First-principles data

Experimentally, CaMn2P2 (P-3m1) has an ordered moment of 4.2 μB (single crystal, for Mn, 6 K, single-crystal neutron diffraction).
Q: What does r²SCAN give for CaMn2P2 in P-3m1?
A: The maximum on-site magnetic moment is 3.84 μ_B, the saturation magnetization is 0.00 T and the energetic preference for ferromagnetism over the lowest-lying alternative ordering is -405 meV per magnetic atom.

Q: What does r²SCAN give for Br6CrCs2In in Fm-3m?
A: The maximum on-site magnetic moment is 3.03 μ_B, the saturation magnetization is 0.00 T and the energetic preference for ferromagnetism over the lowest-lying alternative ordering is -30.5 meV per magnetic atom.

Task: estimate the r²SCAN result for Ba2Pt2Yb in Immm (remark: the magnetic order is undecided).
Answer: maximum on-site magnetic moment 0.21 μ_B, saturation magnetization 0.00 T, Fermi-level spin polarization magnitude 0.0 % and energetic preference for ferromagnetism over the lowest-lying alternative ordering -1.9 meV per magnetic atom

Q: What does r²SCAN give for CaH6IrZn in F-43m?
A: The maximum on-site magnetic moment is 0.23 μ_B, the saturation magnetization is 0.12 T, the Fermi-level spin polarization magnitude is 5 % and the energetic preference for ferromagnetism over the lowest-lying alternative ordering is 14 meV per magnetic atom.